Computed values

At the HISS level, TiNb15 [Pm-3m] (+2.4% biaxial strain in the (110) plane, other dimensions held) shows a computed band gap of 0.00 eV.
At the rev-vdW-DF2 level, C1 I2 Sc2 [P-3m1] shows a volume of 22.9 Å³ per atom.
According to MACE-MPA-0 (machine-learned potential), ordered Zr0.5Ti2.5GaO [Amm2] has a bulk modulus of 160 GPa.
According to HSE06 hybrid DFT, Mo1 Nb2 Ta1 [Fm-3m] has a volume of 17.1 Å³ per atom.
According to DFT (PBEsol), Zr2N2O [C2/m] (+1% biaxial strain in the (100) plane) has a volume of 12.0 Å³ per atom.
At the HSE06 hybrid DFT level, As1 Li1 S1 Se1 [Cm] shows an onset of strong absorption (10 per μm) of 0.975 eV, a reflectance at 589 nm of 41.12 %, a refractive index at 589 nm of 3.443, an extinction coefficient at 589 nm of 1.911, a refractive index at 193 nm of 2.410 and an extinction coefficient at 193 nm of 1.459.
According to rev-vdW-DF2, Li1 O2 Sb1 [P4/nmm] has an extinction coefficient at 193 nm of 1.280.
According to EAM (force field), Co3 Cu6 Ti1 Zr2 [Fmmm] (-0.8% biaxial strain in the (001) plane) (remark: doubtful: it relaxed to a cell whose proportions differ from the given one's by over 8%) has an energy relative to the unstrained cell of 1.198 meV/atom and a mean in-plane stress, positive in tension of -1.805 GPa.
According to r2SCAN meta-GGA, Ir8 Ta1 [I4/mmm] has a volume of 14.6 Å³ per atom.
According to DFT (PBEsol), fcc iridium (+1.5% shear strain between [110] and [001]) has a density of states within about 0.2 eV of the Fermi level of 0.900 states/eV per atom, a mean Fermi velocity of 7.969 10⁵ m/s, an energy relative to the unstrained cell of 2.867 meV/atom and a shear stress of 4.393 GPa.
At the DFT-LDA level, C6 Cl4 O2 [P21/c] (at 1.5 GPa) shows a hole mass (harmonic mean over directions) of 1.840 m_e.
At the DFT (PBEsol) level, Ga2 Mg1 N4 Sn1 [Fmm2] shows a computed band gap of 1.20 eV.
According to HSE06 hybrid DFT, Al6 Co1 Ni2 Pt3 [Pm] (on the lattice of CoNi2Cu3Al6) has a computed band gap of 0.00 eV.
According to DFT-LDA, Au2 Li1 [Fd-3m] (on the lattice of LiPt2) has a density of states within about 0.2 eV of the Fermi level of 0.236 states/eV per atom.
At the r2SCAN+D3(BJ) level, Ag1 Au1 Br5 [C2/m] (-1.6% biaxial strain in the (100) plane) shows a density of states within about 0.2 eV of the Fermi level of 0.239 states/eV per atom, an energy relative to the unstrained cell of 2.983 meV/atom and a mean in-plane stress, positive in tension of -0.972 GPa.
According to HSE06 hybrid DFT, ordered Ba0.5Ca0.5Al2O4 [Pm] has a computed band gap of 6.01 eV.
According to HSE06 hybrid DFT, Pb1 Se2 Te2 Zn3 [Pmm2] has a computed band gap of 1.32 eV.
At the GFN1-xTB (tight binding) level, W2MoReSe8 [Imm2] (remark: doubtful: it relaxed to a cell whose proportions differ from the given one's by over 8%) shows a volume of 19.0 Å³ per atom.
According to DFT (PBEsol), NiTiO3 [R32] (-1.5% biaxial strain in the (0001) plane) (remark: not the ground state) has a volume of 9.6 Å³ per atom. As measured, unstrained NiTiO3 (R-3) has a volume of 10.11 Å³/atom (diffraction).
According to HSE06 hybrid DFT, bcc uranium has a density of states within about 0.2 eV of the Fermi level of 1.800 states/eV per atom and a mean Fermi velocity of 5.765 10⁵ m/s.
According to HSE06 hybrid DFT, Pt7Co [Fm-3m] (remark: doubtful) has a formation energy of -0.25 eV per atom.
At the DFT-LDA level, Ga1 Na1 Se2 [Ibam] shows a hole mass (harmonic mean over directions) of 0.574 m_e.
At the DFT (PBEsol) level, F6 Mo1 Ra1 [R-3m] (+2% biaxial strain in the (11-20) plane) shows a computed band gap of 0.00 eV.
At the r2SCAN meta-GGA level, As1 Cr1 Se1 [Pca21] (spins parallel) shows a volume of 19.1 Å³ per atom.
According to DFT (PBEsol), Ag1 Al1 Mg2 Te4 [I-42m] (-1% biaxial strain in the (100) plane) has a hole mass (harmonic mean over directions) of 0.373 m_e, an energy relative to the unstrained cell of 0.819 meV/atom and a mean in-plane stress, positive in tension of -0.414 GPa.
At the PET-OMat-S (machine-learned potential) level, Co3 Fe1 Y2 [R-3m] shows a formation energy of -0.17 eV per atom.
According to SCAN0, Li2HgSiS3Se [Cc] (remark: doubtful: it includes the strain energy of another functional's geometry) has an energy relative to the Cm order with 67% unlike pairs of 4.141 meV/atom.
According to vdW-DF-C09, Ba2 O9 Sn3 Sr1 [Cmmm] has a mean electron effective mass of 0.12 electron masses.
According to rVV10, C6H8In2O4 [P-1] (remark: doubtful) has a hole mass (harmonic mean over directions) of 1.553 m_e.
At the DFT (PBEsol) level, BaSr4Sc [Amm2] shows a density of states within about 0.2 eV of the Fermi level of 1.893 states/eV per atom.
At the RPA@PBEsol level, B2 Co3 Mo1 [P6/mmm] (remark: doubtful: it includes the strain energy of another functional's geometry) shows a formation energy of -0.10 eV per atom.
According to HSEsol, Mg1 Rh1 Si2 [P21/m] has a volume of 15.7 Å³ per atom.